| Crystal | Space group | Case | Method | Remark | Result | observed |
|---|---|---|---|---|---|---|
| V2O5 (vanadium(V) oxide) | P-1 | substitutional Lu impurity at the vanadium site (5-fold site), 1 in every 8 substituted | hybrid DFT (HSE06) | doubtful | computed largest eigenvalue gap in the neighborhood of the Fermi level 1.606 eV | undoped V2O5 (Pmmn): band gap = 2.1 eV |
| Al2Ga3N2P3 | I-4m2 | - | DFT (r2SCAN) | - | hole effective mass m_h* harmonically averaged over directions 0.277 m0 | - |
| PbFrCO3F(11-20) surface | P-6m2 | film 8.1 angstroms in thickness | hybrid DFT (HSE06) | doubtful: the cells may differ in a second way, such as a distortion that only some of them made, so their differences needn't come from the stated change | specific surface energy 0.19 J/m2 | - |
| Cu3SrGe2(100) surface | C2/m | film 14.2 angstroms in thickness | DFT (r2SCAN) | - | mean nearest-neighbor separation 2.536 Å; slab thickness between the outermost nuclei 12.64 Å; shortest interatomic contact 2.329 Å | - |
| Sn2Si9C | P3m1 | neutral Si vacancy (site 1 of 9), 36-atom supercell | DFT-PBEsol | doubtful: a label or description may not fit the structure that was computed | electronic DOS in a window of about ±0.4 eV centered on the Fermi energy 0.159 states/eV per atom | - |
| BiSbTe3 | Pmn2_1 | free-standing 2D crystal, 2L | r2SCAN+D4 | - | computed minimum direct energy gap 1.017 eV | - |
| MgScCu2Ga2 | P-3m1 | (11-20) surface, 8.5 Å film | vdW-DF3-opt1 | - | vacuum work function 4.30 eV | - |
| ThBa2S6(100) surface | P4_2/nmc | film 5.5 angstroms in thickness | HISS | - | computed band gap 3.44 eV | bulk ThBa2S6 (P42/nmc): band gap = 2.46 eV (optical measurement) |
| Ni2Pt(100) surface | C2/m | film 15.4 angstroms in thickness | DFT-PBEsol | - | electronic DOS in a window of about ±0.2 eV centered on the Fermi energy 1.621 states/eV per atom; spin polarization near E_F -63.62 %; highest spin moment of any atom 0.856 μB | - |
| Pt4Co3Fe2(001) surface | C2/m | film 7.5 angstroms in thickness | EV93 | - | vacuum work function 3.84 eV | - |
| Hg5S2Te3 | I-4m2 | - | Stillinger-Weber (force field) | without LO-TO splitting | highest Γ-point phonon frequency 329 cm-1 | - |
| NbAgRb2S4 | - | film, in (010) orientation,, thickness ≈ 14 Å | DFT-PBEsol | - | EA 3.15 eV | - |
| Cu8Pt(001) surface | I4/mmm | film 7.3 angstroms in thickness | DFT-PBEsol | doubtful | electronic DOS in a window of about ±0.2 eV centered on the Fermi energy 0.355 states/eV per atom | - |
| Be4SbAsN6 | Cm | - | hybrid DFT (HSE06) | - | computed band gap 4.05 eV | - |
| Pt2Mo5Ti | P-4m2 | neutral H interstitial, 32-atom supercell | MS1 | - | electronic DOS in a window of about ±0.4 eV centered on the Fermi energy 0.930 states/eV per atom | - |
| AgAs2 | P2_1/c | - | TASK | - | computed band gap 0.92 eV | - |
| Pb4Th5 | P6_3/mcm | substitutional Sn impurity at the Pb site (8-fold site), 1 in every 16 substituted | DFT (r2SCAN) | - | electronic DOS in a window of about ±0.4 eV centered on the Fermi energy 0.777 states/eV per atom | - |
| In6P5As | C2 | - | hybrid DFT (HSE06) | - | computed minimum direct energy gap 1.188 eV | - |
| InAl3As2Sb2 | R3m | neutral Sb vacancy (site 2 of 2), 32-atom cell | hybrid DFT (HSE06) | doubtful: a missing or small moment may come from starting with too little spin, or none | computed highest occupied to lowest unoccupied eigenvalue gap 0.000 eV | - |
| Ca2SrO3 | P-3m1 | - | DFT-PBEsol | without LO-TO splitting | highest Γ-point phonon frequency 492 cm-1 | - |
| InRuZrSc(110) surface | P4mm | film 6.8 angstroms in thickness | HISS | - | computed band gap 0.00 eV | - |
| Cu5Sc6Mg | Cmmm | neutral Cu vacancy (site 3 of 3), vs. pure elements, 36 atoms/cell | PET-OMAD-S (machine-learned potential) | - | defect formation enthalpy ΔH_f 1.08 eV | - |
| Rh6SrGeAs3 | P-6m2 | neutral Rh vacancy (12-fold site), vs. pure elements, 33 atoms/cell | hybrid DFT (HSE06) | doubtful: it includes the strain energy of another functional's geometry | defect formation enthalpy ΔH_f 1.53 eV | - |
| HgS (mercury sulfide) | P4_2/mnm | (101) slab, film 14.4 angstroms in thickness | r2SCAN+D3(BJ) | - | VBM depth below vacuum 6.02 eV | HgS (phase not stated): ionisation energy = 5.9 eV (photoelectric threshold) |
| Ga2TeS | P-3m1 | - | r2SCAN+D3(BJ) | - | average electron effective mass 0.21 m0 | - |
| SnCa3 | P6_3/mmc | neutral Ca antisite on the Sn site, 24-atom supercell | hybrid DFT (HSE06) | - | electronic DOS in a window of about ±0.4 eV centered on the Fermi energy 0.520 states/eV per atom | - |
| Sr3Zn3SiGe2 | R32 | - | r2SCAN+D3(BJ) | doubtful: it includes the strain energy of another functional's geometry | energy of mixing ΔE_mix (reference states: SrZnSi and SrZnGe, both in space group P-6m2) -0.344 meV/atom | - |
| TaS2 (tantalum disulfide) | R-3m | substitutional O impurity at the S site, with 3.12% oxygen | optB88-vdW | doubtful: a reported test of magnetic order or of stability may not show what is said of it | electronic DOS in a window of about ±0.4 eV centered on the Fermi energy 0.365 states/eV per atom | - |
| rhombohedral perovskite NiLaO3 | - | substitutional Hf impurity at the Ni site, with 25% hafnium | DFT (r2SCAN) | - | electronic DOS in a window of about ±0.4 eV centered on the Fermi energy 0.087 states/eV per atom; spin polarization near E_F 89.44 %; total magnetic moment per cell 4 μB; highest spin moment of any atom 1.421 μB | - |
| FeSc3Si3 | C2/m | substitutional Hf impurity at the Sc site (10-fold site), 1 in every 18 substituted | DFT-PBEsol | - | electronic DOS in a window of about ±0.4 eV centered on the Fermi energy 0.638 states/eV per atom | - |
| Pd14MnMg | P4/mmm | neutral Mn antisite on the Pd site (site 1 of 5), 32-atom supercell | DFT (r2SCAN) | - | average nearest-neighbor outward relaxation at the defect site -0.018 Å; maximum atomic displacement in the host lattice 0.023 Å | - |
| SnPt7 | Fm-3m | substitutional Sb impurity at the Sn site, 1 in every 4 substituted | DFT (r2SCAN) | - | lattice constant a 7.971 Å; mean distance between the dopant and its 12 nearest neighbours 2.823 Å; change in cell volume per atom 0.179 % | - |